Computed values

r²SCAN predicts that RbTi3NbO9 in Pmn21 has a volume of 13.0 Å³ per atom.

When Sr2Cu2CoO2S2 (I4/mmm) is measured, the volume is 15.68 Å³/atom (diffraction). HSE gives Sr2Cu2CoO2S2 in I4/mmm, no. 139 a volume of 15.7 Å³ per atom.

r²SCAN gives RbV4O8 in I4/m, no. 87 a volume of 11.3 Å³ per atom.

r2SCAN+U predicts that Fe29InO40 in I-4, no. 82 has a volume of 10.9 Å³ per atom.

In the lab, VTe2 (C2/m) shows a volume of 24.47 Å³/atom (diffraction). r2SCAN+rVV10 gives vanadium ditelluride in P-3m1, no. 164 a volume of 25.8 Å³ per atom.

r²SCAN predicts that Tb3NbO7 in C2221 has a volume of 13.4 Å³ per atom.

r2SCANh gives Ti15Sn8GeO48 in C2, no. 5 a volume of 10.6 Å³ per atom.

r2SCAN+rVV10 gives Ca2Au17 in R-3m, no. 166 a volume of 19.3 Å³ per atom.

r2SCANh predicts that CaMg8Cd4Zn3S16 in I-4m2, no. 119 has a volume of 23.1 Å³ per atom.

r²SCAN predicts that NiRh4Ge2 in R-3m, no. 166 has a volume of 14.1 Å³ per atom.

r²SCAN gives Zr2Cd3In3 in Pmmm, no. 47 a volume of 21.4 Å³ per atom.

r2SCAN+rVV10 gives Tl2CdGeS4 in I-42m, no. 121 a volume of 24.4 Å³ per atom.

r²SCAN predicts that Fe4Ti2O9 in Cc has a volume of 10.2 Å³ per atom.

When CuAsS (Pnma) is measured, the volume is 19.37 Å³/atom (diffraction). GGA-PBEsol predicts that lautite (CuAsS) has a volume of 18.9 Å³ per atom.

Experiment gives Na3MoCl6 (P-31c) a volume of 25.05 Å³/atom (293 K, diffraction). r2SCAN+U+rVV10 gives Na3MoCl6 in P-31c a volume of 24.4 Å³ per atom.

HSEsol gives PbGe26Te27 in Fm-3m a volume of 25.9 Å³ per atom.

r2SCAN+rVV10 predicts that β-hafnium molybdate has a volume of 12.7 Å³ per atom.

r²SCAN predicts that ErAsSe in Pnma, no. 62 has a volume of 21.7 Å³ per atom.

r²SCAN predicts that Ba3SnS4 in Pm-3m, no. 221 has a volume of 31.2 Å³ per atom.

r²SCAN predicts that CaNiGe in P4/nmm, no. 129 has a volume of 19.0 Å³ per atom.

r²SCAN predicts that Sc3Pt2In3 in Cmcm, no. 63 has a volume of 20.9 Å³ per atom.

r²SCAN gives CuRhTe4 in P2/m a volume of 25.7 Å³ per atom.

r2SCAN+rVV10 gives In3AsS3 in Cm, no. 8 a volume of 27.3 Å³ per atom.

HSE predicts that SrTi2Nb2O6 in P4/mmm, no. 123 has a volume of 12.1 Å³ per atom.